Calculations on a sheet of CoBr2 with HSE yield an ionization energy of 7.4 eV.
With PET-OMat-S+D3(BJ) (machine-learned potential), we obtain for InNaSe2 [R-3m, #166] (ε = +2.4% along [1-100], all other strain components zero) an E_strain of 3.561 meV per atom and a uniaxial stress (tension positive) of 1.948 GPa.
Calculations on ordered Ga0.75In0.25P [Cm, #8] with GGA-PBE yield a volumetric mass density of 4.186 g cm⁻³, a ⟨d_NN⟩ of 2.406 Å, a unit cell dimension a of 14.74 Å, a unit-cell parameter b of 3.959 Å, a lattice constant c of 6.871 Å and a ∠(a, c) of the conventional cell of 117.6 °.
With DFT-LDA, we obtain for CoBiS3 [P4mm, #99] (-1% uniaxial strain parallel to [001]) a computed bandgap energy of 0.0 eV.
Calculations on Al2ScYO6 [P-3m1, #164] (under biaxial strain of +0.5% in the (10-10) plane) with PET-OMat-S (machine-learned potential) yield an E_strain of 0.511 meV per atom and a half-trace of the in-plane stress tensor (compression negative) of 1.431 GPa.
Calculations on NiNaRbF4 [I4mm, #107] (with the lattice vectors of KNaNiF4) with GGA-PBEsol (remark: doubtful) yield a computed bandgap energy of 0.6 eV.
Calculations on ordered KBr0.5Cl0.5 [P4/mmm, #123] with optB88-vdW yield an atomic volume of 29 Å^3/atom.
With PBEsol+U, we obtain for TiSiO4 [P-3m1, #164] a directionally averaged hole effective mass (harmonic mean) of 1.201 m₀.
With AM05, we obtain for GaInSbAs [R3m, #160] an E_f of -0.2 eV per atom.
With DFT-LDA, we obtain for anticotunnite Cs2S a computed bandgap energy of 2.0 eV.
With DFT-LDA, we obtain for wurtzite ZnS [P63mc] an atomic volume of 19 Å^3/atom. In experiments on ZnS (P63mc), the volume is 19.81 Å³/atom (diffraction).
With SevenNet-0 (machine-learned potential), we obtain for NaSnO3 [P4mm] an E_f of -1.2 eV per atom.
Calculations on Ni2PtFe [R-3m, #166] with PET-OMat-S (machine-learned potential) (remark: without LO-TO splitting) yield a maximum zone-center phonon frequency (no LO-TO splitting) of 292 cm⁻¹.
With GGA-PBE, we obtain for Ni2PdCo2 [R-3m, #166] (under biaxial strain of -1% in the (0001) plane) a density of states within about 0.2 eV of the Fermi energy of 1.176 states/eV per atom, a spin polarization near the Fermi level of -72.49 % and a largest on-site spin moment of 1.776 μB.
With PET-OMAD-S+D3(BJ) (machine-learned potential), we obtain for Mo2SSe2Te [P3m1, #156] (2 GPa) an atomic volume of 19 Å^3/atom.
Calculations on Si2CGe [P-4m2, #115] (+2% equibiaxial strain in (001), other strain components zero) with GGA-PBE yield a ⟨d_NN⟩ of 2.115 Å, a shortest Si–X distance (X in the first shell) of 2.036 Å and a longest Si bond length in the first coordination shell of 2.036 Å.